Experiment gives TbVO4 (I41/amd) a C11 of 240 GPa and a C12 of 55 GPa. According to RPBE, terbium orthovanadate (space group I4_1/amd) has an aggregate shear modulus of 45.9 GPa, an aggregate Young's modulus of 121 GPa, an aggregate Poisson's ratio of 0.321, an elastic stiffness constant C11 of 198 GPa, an elastic stiffness constant C12 of 36.5 GPa and an elastic stiffness constant C13 of 75.3 GPa.

In experiments on CaSnO3 (Pnma), the bulk modulus is 162.6 GPa (single crystal, single-crystal X-ray diffraction under pressure). At the AFQMC, under hydrostatic pressure level, CaSnO3 (space group Pnma) (on the r2SCAN structure) (remark: in a supercell of 20 atoms, carried to the infinite crystal by the RPA) shows an incompressibility of 170 GPa.

As measured, NaH3Se2O6 (P21/c) has a formation enthalpy of -1316.6 kJ/mol (single crystal, 298.15 K, solution/reaction calorimetry). According to SCAN, NaH3Se2O6 (space group P21/c) has a heat of formation of -1.11 eV per atom.

Experimentally, BeTe (F-43m) has a bulk modulus of 66.8 GPa (zinc blende (B3), powder, 300 K). At the r2SCANh level, B3 beryllium telluride shows an incompressibility of 60 GPa.

When S4Sc2Zn (Fd-3m) is measured, a = 10.483 Å (spinel). According to HSE06, spinel S4Sc2Zn has an a-axis length of 10.506 Å.

When Bi2Te3 (R-3m) is measured, the highest zone-centre phonon is 133 cm⁻¹ (rhombohedral, 300 K, Raman). At the PBEsol level, rhombohedral Bi2Te3 (space group R-3m) (remark: without LO-TO splitting) shows a highest optical phonon frequency at Γ of 139 cm-1.

At the r2SCAN+D3 level, pyrochlore yttrium dititanate (remark: the highest polar mode's) shows a zone-centre transverse optical phonon frequency of 549 cm-1.

According to revTPSS, potassium hexaboride (space group Pm-3m) has a heat of formation of -0.03 eV per atom.